DFT results

[r²SCAN] orthorhombic Nb4AuCd (#65): volume = 18.1 Å³/atom
[r²SCAN] tetragonal NiH2 (#141): formation energy = 0.07 eV/atom
[r²SCAN+rVV10] K2V3O8 (P4bm): volume = 15.4 Å³/atom
[r²SCAN+U] monoclinic Ni3Mn2O6 (#5): density = 5.69 g/cm³, energy above competing phases = 68 meV/atom
[HSE] tetragonal CuBS2 (#122): theoretical least direct gap = 2.77 eV; vs lab value: band gap = 3.61 eV (powder, UV-Vis diffuse reflectance)
[r²SCAN] monoclinic wolframite-type CuWO4: net magnetic moment = 0.00 μB/atom
[r²SCAN] monoclinic Gd(SeO3)F (#11): density = 4.82 g/cm³, energy above competing phases = 27 meV/atom, cohesive energy = 5.17 eV/atom
[r²SCAN fit to orders, Monte Carlo] tetragonal NaFeS2 (#122), transition: Néel: Néel temperature by the fit to orders = 1132 K
[r²SCAN] cubic InOF (#216): volume = 11.7 Å³/atom; vs lab value: InOF (Fddd): volume = 12.48 Å³/atom (diffraction)
[r²SCAN+rVV10] NiIr2Zn5 (Pbam): shear modulus = 72 GPa, Young's modulus = 191 GPa
[r²SCAN] cubic K2NaRhF6 (#225): volume = 14.4 Å³/atom; vs lab value: volume = 14.62 Å³/atom (diffraction)
[r²SCAN+U] orthorhombic Co2(AsO4)(OH) (#58): density = 4.20 g/cm³, energy above competing phases = -18 meV/atom
[r²SCAN+rVV10] tetragonal KMnTe2 (#119): density = 4.43 g/cm³, cohesive energy = 3.07 eV/atom, states at Fermi level = 0.374 per eV per atom
[PBEsol, harmonic] rhombohedral Ba2Cd(BO3)2 (#166): lowest optical phonon at Γ (negative if imaginary) by PBEsol = 59 cm⁻¹, highest phonon at Γ without the LO shift by PBEsol = 1202 cm⁻¹, lowest phonon among the waves that double the cell (negative if imaginary) by PBEsol = 38 cm⁻¹, most imaginary phonon (negative, or 0 if there is none) by PBEsol = 0 cm⁻¹, top of the phonon spectrum by PBEsol = 1309 cm⁻¹, mean phonon frequency by PBEsol = 419 cm⁻¹
[r²SCAN] trigonal KMg2NiH8 (#164): largest atomic moment = 0.20 μB, magnetisation = 0.03 T, size of the spin polarisation at Fermi level = 1 %, lead of parallel spins over the best other order = 5 meV per magnetic atom
[r²SCAN] hexagonal KGdF4 (#174): volume = 14.0 Å³/atom
[HSE] monoclinic LaAcCl6 (#11): theoretical least direct gap = 5.98 eV
[r²SCAN+rVV10] BiSc2Se3I3 (P21/m): net magnetic moment = 0.00 μB/atom
[HSE] alpha-PbF2 (Pnma): net magnetic moment = 0.00 μB/atom
[GGA-PBE] rhombohedral Ni6Fe3Se4S4 (#160): net magnetic moment = 0.00 μB/atom
[r²SCAN+rVV10] monoclinic Ra2BiTe (#12): formation energy = -1.44 eV/atom
[HSE06 with spin-orbit coupling] CuSe2Br (P21/c): theoretical band gap = 1.99 eV
[GGA-PBE] MgCN2 (I-42d): theoretical least direct gap = 4.34 eV
[r²SCAN] Sc8Ni2Ru3Rh3 (Pm-3m): volume = 16.2 Å³/atom